Tl$_{2}$O$_{3}$ in R$\bar{3}$c, spin-restricted
functional: PBE
cell volume per atom: 15 Å^3/atom
experimental value: Tl2O3 (Ia-3): volume = 14.62 Å³/atom (diffraction)